Compound; Symmetry; Case; Theory; Remark; ω_max(Γ) [1/cm]; experimental value
In2O2Te; I4/mmm; -; GGA-PBEsol; without LO-TO splitting; 538; -
Ti2W2NiCu3; I4mm; -; MACE-MPA-0 (machine-learned potential); without LO-TO splitting; 245; -
Mg2AgCd; Fm-3m; at 4 GPa; PET-MAD-S 1.6 (machine-learned potential); without LO-TO splitting; 251; -
cubic perovskite CaZrO3; -; -; PET-OMAD-S (machine-learned potential); without LO-TO splitting; 598; -
ZrTe2; -; ultrathin sheet; PET-OMAD-S (machine-learned potential); without LO-TO splitting; 224; -
ScInAl2N4; P3m1; -; GGA-PBE; without LO-TO splitting; 770; -
tetragonal PbTiO3; P4mm; -; r²SCAN; without LO-TO splitting; 741; highest zone-centre phonon 626.8 cm⁻¹ (tetragonal perovskite, ceramic, 300 K, unpolarised Raman)
tetragonal SnO; -; -; DFT-LDA; without LO-TO splitting; 472; -